Calculations on Cs2Ag2HfS4 (C222) with PBEsol yield a theoretical band gap of 2.1 eV.

Calculations on O3Y2 (Pbcn) with DD-r²SCANH yield a theoretical band gap of 7.1 eV. In experiments on O3Y2 (bixbyite, Ia-3), the band gap is 5.5 eV.

Calculations on LaO6TaTi (P-31c) (ε_biax = +1% in the (0001) plane, all other strains zero) with HSE06 yield a theoretical band gap of 5.2 eV.

With LDA (VWN), we obtain for I3In2Na (Immm) (biaxial ε∥ = -1.5%, (010) plane) a theoretical band gap of 1.5 eV.

With SCAN, we obtain for CsH2I4K (I422) (at p = 2 GPa) a theoretical band gap of 4.0 eV.

Calculations on HfSe2Te2Zr (C2/m) (ε_biax = -2.4% in the (100) plane, all other strains zero) with HSE06+D3(BJ) yield a theoretical band gap of 0.0 eV.

With LDA, we obtain for cubic BaFeO3 (Pm-3m) (biaxial ε∥ = +2.4%, (111) plane) a theoretical band gap of 0.0 eV.

With WC, we obtain for CoFeSiTi (F-43m) (biaxial ε∥ = +1.5%, (001) plane) a theoretical band gap of 0.0 eV.

Calculations on BaH6OsSr (F-43m) with evGW@r²SCAN yield a theoretical band gap of 4.1 eV.

With BLYP, we obtain for Ni2V3 (I4/mmm) (uniaxially strained by -1% along [001]) a theoretical band gap of 0.0 eV.

Calculations on Co8Pd (I4/mmm) with HISS yield a theoretical band gap of 0.0 eV.

Calculations on AlAs4GaIn2 (P-4m2) with mTASK yield a theoretical band gap of 1.4 eV.

Calculations on Na2PbS2 (P-3m1) with WC yield a theoretical band gap of 1.6 eV.

Calculations on AgAsCl6Fr2 (Fm-3m) (biaxial ε∥ = +1.2%, (001) plane) with HSE06 yield a theoretical band gap of 2.1 eV.

Calculations on Li2PdSb (F-43m) with HSE06 yield a theoretical band gap of 0.0 eV.

Calculations on Ag3RbTe2 (P-3m1) (biaxial ε∥ = +0.8%, (0001) plane) with LDA (remark: doubtful: it relaxed to a cell whose proportions differ from the given one's by over 8%) yield a theoretical band gap of 1.2 eV.